DFT results

At the PBE level, Hf3Ti5Si8 [Pm] (+1.5% biaxial strain in the (001) plane) shows an atomic volume of 16 Å³/atom.
According to PBEsol, NiAs2O4 [P42/mbc] has an atomic volume of 13 Å³/atom.
According to MACE-MPA-0 (machine-learned potential), ordered Sn0.25Si0.75O2 [C2] ((001) in-plane biaxial strain of +3%) has an atomic volume of 18 Å³/atom.
According to rev-vdW-DF2, Ge4SSe2Te [Pm] (+1% uniaxial strain along [100]) has an atomic volume of 24 Å³/atom.
At the SevenNet-0 (machine-learned potential) level, AuBi3 [P4/mmm] (at 3 GPa) shows an atomic volume of 31 Å³/atom.
According to PBE, KO3Br [R3m] (under uniaxial strain of +1.6% in the [1-100] direction) has an atomic volume of 19 Å³/atom. Measurements on unstrained KO3Br (R3m) find a volume of 16.95 Å³/atom (diffraction).
At the MACE-MPA-0 (machine-learned potential) level, TiMoSi4 (titanium molybdenum silicide) [F222] shows an atomic volume of 14 Å³/atom.
According to MACE-MPA-0+D3(BJ) (machine-learned potential), Mg2LaTaO6 (magnesium lanthanum tantalum oxide) [C2/m] has an atomic volume of 14 Å³/atom.
At the PBE level, intermetallic CrFeNi2 [Pmmm] ((001) in-plane biaxial strain of +0.8%) shows an atomic volume of 11 Å³/atom.
According to MACE-MPA-0 (machine-learned potential), Re3P (rhenium phosphide) [I-42m] has an atomic volume of 14 Å³/atom.
At the PET-OMAD-S (machine-learned potential) level, Ta2As3 (tantalum arsenide) [Pnma] shows an atomic volume of 18 Å³/atom.
At the rev-vdW-DF2 level, tin dibromide [P-3m1] shows an atomic volume of 34 Å³/atom.
According to EAM (force field), nickel monoaluminide [R-3m] ((0001) in-plane biaxial strain of -0.8%) has an atomic volume of 12 Å³/atom. In experiments on unstrained NiAl (Pm-3m), the volume is 11.96 Å³/atom (diffraction).
At the SevenNet-0 (machine-learned potential) level, GaAuSeTe [P3m1] (pressure: 2 GPa) shows an atomic volume of 28 Å³/atom.
According to MACE-MPA-0 (machine-learned potential), Na3Ca2Cl7 (sodium calcium chloride) [I4/mmm] has an atomic volume of 31 Å³/atom.
According to PBEsol, MnAs [P63/mmc] (started as wurtzite) (remark: not the ground state) has an atomic volume of 19 Å³/atom. Experimentally, MnAs (Pnma) has a volume of 16.73 Å³/atom (diffraction).
According to PET-OMat-S (machine-learned potential), ordered Ga0.5Al0.5P [P3m1] has an atomic volume of 21 Å³/atom.
According to PET-MAD-S 1.6+D3(BJ) (machine-learned potential), Sn3MgO4 (tin magnesium oxide) [Amm2] ((001) in-plane biaxial strain of +1.6%) has an atomic volume of 18 Å³/atom.
At the PBE level, LiC (lithium carbide) [Immm] shows an atomic volume of 12 Å³/atom. As measured, LiC (Immm) has a volume of 11.99 Å³/atom (diffraction).
According to PET-OMAD-S+D3(BJ) (machine-learned potential), In2MgGeO6 [P-6m2] has an atomic volume of 12 Å³/atom.
According to PBEsol, SnCdS2 (tin cadmium sulfide) [P4/mmm] (under uniaxial strain of +1% in the [100] direction) has an atomic volume of 22 Å³/atom.
According to PBE+D3(BJ), SnCdO2 (tin cadmium oxide) [Cm] has an atomic volume of 19 Å³/atom.
According to non-SCC DFTB (tight binding), orthorhombic tridymite (silicon(IV) oxide) [C2221] has an atomic volume of 14 Å³/atom. In experiments on it, the volume is 15.08 Å³/atom (diffraction).
According to r²SCAN, ordered Ga0.5Al0.5N [R3m] (R3m ordered phase, 12% dissimilar pairs) has an atomic volume of 11 Å³/atom.